1. monoclinic silicon (space group C2/m), at a pressure of 0.5 GPa: PET-OMat-S (machine-learned potential) volume per atom 21.1 Å³ per atom [measured: Si (Fd-3m) at ambient pressure: volume = 20.02 Å³/atom (diffraction)]
2. IrNiSn4 (space group P4/mmm): PBEsol min. optical phonon freq. at Γ (imag. as negative) 81.64 cm⁻¹
3. rhombohedral Cu₆TeSe₆ (space group R3̄m): SevenNet-l3i5 (machine-learned potential) elastic stiffness coefficient c44 21.39 GPa, Poisson's ratio ν_H in the Hill approximation 0.292, longitudinal acoustic velocity (polycrystalline average) 3.316 km/s, polycrystalline transverse sound velocity 1.797 km/s, Debye temperature from elastic wave velocities 214.5 K
4. Na2Li2SSe (space group P4mm): PET-OMat-S (machine-learned potential) volume per atom 19.0 Å³ per atom
5. CdSiF6 (space group R-3): SevenNet-0 (machine-learned potential) min. optical phonon freq. at Γ (imag. as negative) 97.60 cm⁻¹
6. TlInCl3 (space group R3): DD-r²SCANH theoretical energy gap 3.61 eV
7. MgCdSe2 (space group P1): r²SCAN largest normal-mode wavenumber at the simulation cell's Brillouin-zone center 305.0 cm⁻¹
8. VPt3 (space group Pm-3m): r²SCAN+rVV10 volume per atom 14.7 Å³ per atom [measured: volume = 14.59 Å³/atom (diffraction)]
9. LaBi2O4Br (space group P4/mmm), +0.8% uniaxial strain along [100]: r²SCAN+D3(BJ)-ATM ε(0) 31.4
10. PbMgSnS3 (space group P3m1), on the lattice of PbCdSnS3: HSE03 theoretical E_g^dir 0.743 eV
11. monoclinic silica (space group C2): r²SCAN volume per atom 15.1 Å³ per atom [measured: SiO2 (P3221): volume = 12.58 Å³/atom (298 K, diffraction)]
12. rhombohedral CdZnIn₄O₈ (space group R3m): PET-MAD-S 1.6 (machine-learned potential) compression modulus 149 GPa
13. β-gallium(III) selenide (space group Cc), +4.5% isotropic strain within the (010) plane: DD-RSH-CAM theoretical energy gap 2.17 eV [measured: unstrained Ga2Se3 (β, Cc): band gap = 1.98 eV (300 K, indirect, optical absorption)]
14. triclinic CuAgIn₂Se₂Te₂ (space group P1): PET-OMat-S (machine-learned potential) compression modulus 44 GPa
15. monoclinic Sr₂Ca₄TeSe₂S₃ (space group C2): rev-vdW-DF2 (remark: doubtful: it includes the strain energy of another functional's geometry) ΔH_mix relative to Sr₂Ca₄TeSe₅ (C2) and Sr₂Ca₄TeS₅ (C2) 6.118 meV atom⁻¹
16. HfSiO4 (space group I41/amd), +1% biaxial strain in the (001) plane: PBEsol theoretical energy gap 5.29 eV [measured: unstrained HfSiO4 (amorphous): band gap = 6.0 eV]